According to PBE, Ca₂HN in Fd3̄m has a calculated Eg (direct) of 1.69 eV.
At the r2SCAN+rVV10 level, HeAlF3 in Fd-3m shows a ρ of 2.58 g/cm³, a signed distance to the hull of all other phases (positive above) of 42 meV atom⁻¹ and a cohesive energy Ec of 4.37 eV per atom.
According to r2SCAN, Na₅O₈V₄ in P3̄m1 has a largest local moment of 1.55 μ_B, a μ_0M_s of 0.01 T, a spin polarization ratio at the Fermi energy (absolute value) of 57 % and a lowest energy among non-FM spin configurations, referenced to FM of -47.9 meV per magnetic atom.
According to r2SCAN+D4, Br₃La₃S₂Te in P2₁/m has a ρ of 4.89 g/cm³ and a signed distance to the hull of all other phases (positive above) of 30 meV atom⁻¹.
At the r2SCAN level, AlGaGd in P6̄m2 shows a lowest energy among non-FM spin configurations, referenced to FM of -13 meV per magnetic atom.
According to r2SCAN, monoclinic AgS₂Sb in C2/c has a ρ of 5.03 g/cm³, a signed distance to the hull of all other phases (positive above) of -10 meV atom⁻¹ and a cohesive energy Ec of 3.09 eV per atom. As measured, it has a density of 5.25 g/cm³ (miargyrite, specific gravity of mineral).
At the PET-MAD, harmonic (on a structure that the potential relaxed and DFT didn't) level, Na₂O₃Pd₂ in P1̄ (element: Pd) shows a lowest Γ-point optical phonon frequency from a machine-learned potential (negative if imaginary) of 113 1/cm, a ML-potential frequency of the top Gamma-point phonon excluding the LO shift of 564 1/cm, a MLIP-predicted frequency of the softest cell-doubling mode (negative for an unstable mode) of 57 1/cm, a MLIP minimum phonon frequency ω_min (negative if imaginary, otherwise 0) of 0 1/cm, a highest phonon frequency from a machine-learned interatomic potential of 585 1/cm and a mean phonon frequency ⟨ω⟩ (MLIP) of 306 1/cm.
According to r2SCAN+rVV10, Ba2AsF in I-42d has a ρ of 5.02 g/cm³ and a cohesive energy Ec of 4.33 eV per atom.
At the r2SCAN level, CuMgSb in Pnma shows a net spin moment of 0.00 μB per atom.
According to r2SCAN, Cu2(OH)3Cl in C2/m has a ρ of 3.76 g/cm³, a signed distance to the hull of all other phases (positive above) of 5 meV atom⁻¹ and a cohesive energy Ec of 3.65 eV per atom. Experimentally, Cu2(OH)3Cl (atacamite, Pnma) has a density of 3.77 g/cm³ (specific gravity).
According to r2SCAN, B2 TaW has an E_form of -0.10 eV per atom.
According to PBE, B₄Ir₃PbRh in P1̄ has a shear elastic modulus of 70 GPa and a Young's modulus of 189 GPa.
At the r2SCAN level, C₂K₂Pt in P6₃/mmc shows an E_form of -0.13 eV per atom.
At the r2SCAN+rVV10 level, Ba₂C₆FeN₆ in P3̄ shows a ρ of 3.62 g/cm³, a signed distance to the hull of all other phases (positive above) of 95 meV atom⁻¹ and a cohesive energy Ec of 6.09 eV per atom.
At the r2SCAN+rVV10 level, Br₆Hg₂Ta in P1̄ shows a V/N of 29.9 Å^3/atom.
At the HSE06 level, Rb3Au3As2 in R-3m shows a calculated Eg (direct) of 1.84 eV.
According to PBE+U, Ac₂MnNiO₆ in R3̄ has a net spin moment of 0.50 μB per atom.
According to PBE, BaGaHSn in P3m1 has an E_form of -0.52 eV per atom.
At the r2SCAN+rVV10 level, blue bronze K₃Mo₁₀O₃₀ shows a V/N of 13.8 Å^3/atom. In experiments on K3Mo10O30 (C2/m), the volume is 14.08 Å³/atom (diffraction).
At the r2SCAN level, Ru₂Zr in P6₃/mmc shows a V/N of 16.4 Å^3/atom. Experiment gives Ru2Zr (P63/mmc) a volume of 16.23 Å³/atom (diffraction).
According to r2SCAN+rVV10, HfSrTe₃ in Pnma has a ρ of 6.81 g/cm³, a signed distance to the hull of all other phases (positive above) of 56 meV atom⁻¹, a cohesive energy Ec of 4.58 eV per atom and a total density of states (TDOS) at EF of 0.03 per eV per atom.
At the PET-OMat, by heating in classical dynamics level, Br₄FeNa in P2₁2₁2₁ (temperature: 800) shows a temperature of the first symmetry change of the time-averaged structure in molecular dynamics with a universal interatomic potential of 125 K.
According to r2SCAN, Ca5Mg4In in R-3m has an E_form of -0.20 eV per atom.
At the G0W0@r2SCAN level, MgS in P6₃/mmc shows a smallest direct quasiparticle gap from G0W0 on top of r2SCAN of 4.91 eV and a difference between the direct and fundamental band gaps (G0W0 from r2SCAN) of 0.00 eV.